First-principles data

We ran PBEsol on rhombohedral GaKSbH [R3m] (remark: doubtful) and found that its static dielectric constant ε0 is 12.0.
We ran r2SCAN on hexagonal SrBa [P63/mmc] and found that its computed energy gap is 0.00 eV.
We ran PET-MAD-S 1.6 (machine-learned potential) on PbZn3S3Te [P3m1] (on the lattice of HgZn3S3Te) (remark: without LO-TO splitting) and found that its highest Γ-point phonon frequency is 361 cm^-1.
We ran TM on Ba3HfTi2P6 [C2/m] and found that its density of states within about 0.4 eV of the Fermi energy is 0.279 states/eV per atom and its E_mix (ref. BaTiP2 and BaHfP2, both R-3m) is 6.974 meV per atom.
When CaSc2Pt3 [P4/mmm] is calculated with WC, the density of states within about 0.2 eV of the Fermi energy is 0.550 states/eV per atom.
We ran WC on tetragonal CaSr3Br8 [I4/mmm] (under uniaxial strain of +3% in the [001] direction) and found that its mean atomic volume is 31.8 Å³ per atom.
We ran HSE06 on rhombohedral Pd3B2 [R-3c] (remark: doubtful: it includes the strain energy of another functional's geometry) and found that its ΔEf is -0.24 eV/atom.
We ran HSE06 on cubic TaHf3O [Pm-3m] (+4.5% [110] uniaxial strain, lateral dimensions fixed) and found that its lowest zone-centre optic mode frequency (negative when imaginary) is 89.83 cm^-1.
We ran r2SCAN on triclinic Bi3SbO8 [P-1] and found that its ΔEf is -1.30 eV/atom.
When orthorhombic Zr2HfCN2 [Immm] is calculated with PBEsol, the mean atomic volume is 12.0 Å³ per atom.
We ran v2-sregTM on tetragonal PbHgCu2S4 [I-42m] (P = 4 GPa) and found that its density of states within about 0.2 eV of the Fermi energy is 0.202 states/eV per atom.
When monoclinic ZnH4O2Br2 [C2/m] is calculated with DSH, the computed direct gap Eg,dir is 6.592 eV.
When rhombohedral GaCdSbS [R3m] ((11-20) in-plane biaxial strain of -0.8%) is calculated with PBEsol, the mean atomic volume is 26.3 Å³ per atom.
We ran HSE06 on tetragonal SnNi2 [P4/nmm] (remark: doubtful: it includes the strain energy of another functional's geometry) and found that its ΔEf is -0.11 eV/atom.
When Ba3SiO [Imma] is calculated with PBEsol (remark: without LO-TO splitting), the highest Γ-point phonon frequency is 310 cm^-1.
We ran HSEsol on Rb3O4F [I4/mmm] and found that its lowest zone-centre optic mode frequency (negative when imaginary) is -79.66 cm^-1.
We ran revM06 on tetragonal NbFr2SeI5 [I4mm] and found that its computed direct gap Eg,dir is 3.256 eV.
When tetragonal Ag4Nb [I4/m] ((001) in-plane biaxial strain of -2%) is calculated with PBEsol, the density of states within about 0.2 eV of the Fermi energy is 0.847 states/eV per atom, the elastic strain energy is 5.209 meV per atom and the mean in-plane stress (negative in compression) is -3.051 GPa.
When tetragonal GaNi2Ti [P4/mmm] is calculated with PBEsol, the ΔEf is -0.45 eV/atom. When GaNi2Ti (Fm-3m) is measured, the formation enthalpy is -170 kJ/mol (298 K, direct reaction calorimetry).
When chalcopyrite CuBS2 is calculated with PBEsol, the lowest zone-centre optic mode frequency (negative when imaginary) is 103.1 cm^-1, the average lattice thermal conductivity at 300 K is 12.98 W m⁻¹ K⁻¹, the κ_lat ⊥ c at 300 K is 12.49 W m⁻¹ K⁻¹, the κL along the c axis at 300 K is 13.94 W m⁻¹ K⁻¹ and the Tr(κL)/3 at 300 K with zero isotopic mass variance is 13.17 W m⁻¹ K⁻¹.
When trigonal Al4CuRu [P3m1] is calculated with HSE06, the computed energy gap is 0.00 eV.
We ran HLE16 on monoclinic YSAt [P21/m] and found that its ⟨ε∞⟩ is 3.965 and its polarization-averaged long-wavelength refractive index is 1.991.
When hexagonal AlGaNi2 [P63/mmc] is calculated with WC, the mean atomic volume is 12.7 Å³ per atom.
When tetragonal AgPtCd2 [P4/mmm] (lattice fixed to that of Mg2PtAg) is calculated with PBEsol, the density of states within about 0.2 eV of the Fermi energy is 0.362 states/eV per atom, the free-carrier plasma energy averaged over all directions is 7.514 eV, the in-plane Drude plasma frequency is 7.091 eV, the c-axis Drude plasma frequency is 8.295 eV, the orientationally averaged ρλ figure of merit is 9.710 10⁻¹⁶ Ω m² and the ρ0λ within the basal plane is 10.26 10⁻¹⁶ Ω m².
When orthorhombic TaCu3S2Te2 [Cmm2] is calculated with r2SCAN, the lowest zone-centre optic mode frequency (negative when imaginary) is 69.50 cm^-1, the ⟨ε∞⟩ is 7.215 and the polarization-averaged long-wavelength refractive index is 2.686.
When IrAl5 [Pmmm] (+1.6% biaxial strain in the (010) plane) is calculated with PBEsol (remark: without LO-TO splitting), the highest Γ-point phonon frequency is 392 cm^-1.
We ran LDA on orthorhombic GaFe [Cmcm] (remark: not the ground state) and found that its net spin moment is 0.72 Bohr magnetons per atom.
We ran r2SCAN on trigonal Cu2YBaGe2 [P-3m1] and found that its lattice parameter along the a axis is 4.347 Å, its unit-cell parameter c is 8.129 Å, its calculated density is 6.223 g/cm³ and its avg. NN distance rNN is 2.745 Å.
When GaAl5P5As [Cm] (+2% biaxial strain in the (001) plane) is calculated with WC, the computed direct gap Eg,dir is 1.673 eV.
When Mg2CdZnTe4 [Pmm2] is calculated with r2SCAN+D3(BJ)-ATM, the mean atomic volume is 32.3 Å³ per atom.
We ran WC on cubic WO2 [Fm-3m] (P = 15 GPa) and found that its computed energy gap is 0.00 eV.
When trigonal SrLi2Se2 [P-3m1] is calculated with PBEsol+D3(BJ), the lowest zone-centre optic mode frequency (negative when imaginary) is 105.8 cm^-1.